First-principles data

1. lutetium gallium aluminum sulfide (LuGa₂AlS₆) (R3, rhombohedral): revPBE+D3(BJ) calculated electronic band gap 1.16 eV
2. ordered GaTe₀.₅Se₀.₅ (P3m1, trigonal): PBE0@PBE calculated electronic band gap 1.79 eV [expt.: GaTe0.5Se0.5 (alloy, monoclinic, C2/m): band gap = 1.8 eV (nanostructure, photoluminescence)]
3. Ba2SrTi3O9 (P3m1): HSE06 calculated electronic band gap 3.84 eV
4. HfSn₂S₃Se₃, nanosheet: HSEsol calculated electronic band gap 1.18 eV
5. HfF₂I₂ (Cmmm, orthorhombic), uniaxially strained by +0.8% along [100]: PBE+D3(BJ) calculated electronic band gap 1.46 eV
6. Mg4GeSiO8 (F-43m): PBE0+D3(BJ)-ATM calculated electronic band gap 6.68 eV
7. FeAsS (P2₁/c, monoclinic), (100) plane strained biaxially by +2%: GW (G₀W₀@PBE) calculated electronic band gap 0.84 eV [expt.: unstrained FeAsS (P21/c): band gap = 0.78 eV]
8. Pd-Fe-Co compound PdFeCo (I4mm, tetragonal), at the lattice parameters of MnFeCo: PBE calculated electronic band gap 0.00 eV